Simulation summary

BeCu₂GeTe₄ (I4̄2m) | r2SCAN+rVV10 | ΔH_f -0.2 eV/atom
ordered CsGaSe₀.₅Te₁.₅ (C2) | LDA | directionally averaged hole effective mass (harmonic mean) 0.505 mₑ
GeOSc₃ (Pm3̄m) | vdW-DF3-opt2 (remark: without LO-TO splitting) | ω_max(Γ) 528 cm-1
Ge₂PdSrZn (I4̄m2) | HSE06 | density of states N(E) averaged over approximately E_F ± 0.2 eV 0.276 states/eV per atom
Al₂Cu₂PtRhTi₂ (P4̄m2) | r2SCAN | mass density 8.493 g cm⁻³ | avg. NN distance r_NN 2.625 Å | cell parameter a 4.294 Å | lattice constant c 6.093 Å | mean bond length between the Rh site and its 8 nearest neighbours 2.620 Å
Al₃Y₂Zn (P3m1) | PBEsol (remark: without LO-TO splitting) | ω_max(Γ) 369 cm-1
Co₂RuV (P4/mmm) | SOGGA | Debye temperature from elastic constants 588.4 K
ordered GaTe₀.₅Se₀.₅ (P6̄m2), +1.2% uniaxial strain along [11-20] | HSE06+D3 | mean atomic volume 28 Å3/atom
AlNb₂Ru₃ (P4/mmm) | PBEsol (remark: without LO-TO splitting) | ω_max(Γ) 349 cm-1
O₂Te (C2), -1.5% biaxial strain in the (100) plane | HISS | computed lowest direct bandgap 5.018 eV [lab value: unstrained O2Te (alpha-O2Te (paratellurite), P41212): smallest direct gap 3.79 eV (powder, diffuse reflectance spectroscopy)]
SbOF (P21) | rVV10 | frequency of the lowest Γ-point optical mode (negative values denote imaginary frequencies) 91.31 cm-1
CaSWO6 (P3) | HSE06 | computed lowest direct bandgap 4.497 eV | Voigt–Reuss–Hill shear modulus 24.66 GPa | VRH Young's modulus 64.16 GPa | second-order elastic constant C11 105.2 GPa | second-order elastic constant C12 51.42 GPa | second-order elastic constant C13 32.11 GPa
BaSrPt (I4mm) | HISS | computed bandgap 0.0 eV
Ba₂S₃Sr (P3̄m1) | PBEsol | mean atomic volume 30 Å3/atom
LiAlO2 (Pna21) | MACE-MPA-0 (machine-learned potential) | ΔH_f -2.9 eV/atom [lab value: LiAlO2 (P41212): formation enthalpy -1190 kJ/mol (298 K, Kubaschewski's thermochemical tables)]
GdHO (P4/nmm) | DD-RSH-CAM | maximum atom-resolved spin moment 6.990 μB
PbGe4 (R3m), on the lattice of SnGe4 | HSE06 | density of states N(E) averaged over approximately E_F ± 0.2 eV 0.056 states/eV per atom
Ge₂Ta (I4/mmm) | r2SCAN | computed bandgap 0.0 eV [lab value: Ge2Ta (C40, P6222): band gap 0 eV (a metal, no gap)]
Se₃Sr₂ (I4₁md), at 3 GPa | HSE06 | computed lowest direct bandgap 1.176 eV
CuFeP (P4/nmm) | r2SCAN | ΔH_f -0.2 eV/atom
Ag₆As₂O₆SSe (R3) | MACE-MPA-0 (machine-learned potential) | ΔH_f -0.4 eV/atom
Cd3SnSeTe3 (R3m), on the lattice of Cd3ZnSeTe3 | HSE06 | avg. NN distance r_NN 2.726 Å | mean bond length between the Sn site and its 4 nearest neighbours 2.944 Å
Ga2SbTe2Se2 (Cm) | r2SCAN | density of states N(E) averaged over approximately E_F ± 0.4 eV 0.425 states/eV per atom | largest normal-mode wavenumber at the simulation cell's Brillouin-zone center 260.5 cm-1
ordered CuAlSe₁.₅S₀.₅ (Pm) | r2SCAN | Se–neighbour distance averaged over the 3 closest atoms 2.370 Å | S–neighbour distance averaged over the 3 closest atoms 2.237 Å
Pb₂Si₃ (R3̄m), on the lattice of Sn2Si3 | PBEsol+SOC | density of states N(E) averaged over approximately E_F ± 0.2 eV 0.096 states/eV per atom
BaSn₂Te₄Tl₂ (C2/m) | r2SCAN | mean atomic volume 37 Å3/atom
NZr (P6₃/mmc) | PBEsol | ΔH_f -1.9 eV/atom [lab value: NZr (Fm-3m): formation enthalpy -365.3 kJ/mol, or -1.893 eV/atom (298 K, NIST-JANAF thermochemical tables)]
Ru₅Ta (Cmmm) | HSE06 | density of states N(E) averaged over approximately E_F ± 0.2 eV 0.703 states/eV per atom | Voigt–Reuss–Hill shear modulus 153.8 GPa | VRH Young's modulus 397.3 GPa | isotropic Poisson ratio (VRH) 0.291 | longitudinal wave speed c_L in a polycrystal 6.216 km/s | v_t (polycrystal) 3.374 km/s
In₆ScZr (P4/mmm) | r2SCAN | electron-phonon resistivity at 300 K 18 μΩ cm
LiCa2AgBr6 (R3), +4.5% uniaxial strain along [1-100] | sX-LDA | computed lowest direct bandgap 4.320 eV
cubic perovskite CaFeO3 (Pm-3m) | PBEsol | frequency of the lowest Γ-point optical mode (negative values denote imaginary frequencies) 115.8 cm-1
In₄Sn (C2/m), -0.75% biaxial strain in the (001) plane | AM05 | mean atomic volume 26 Å3/atom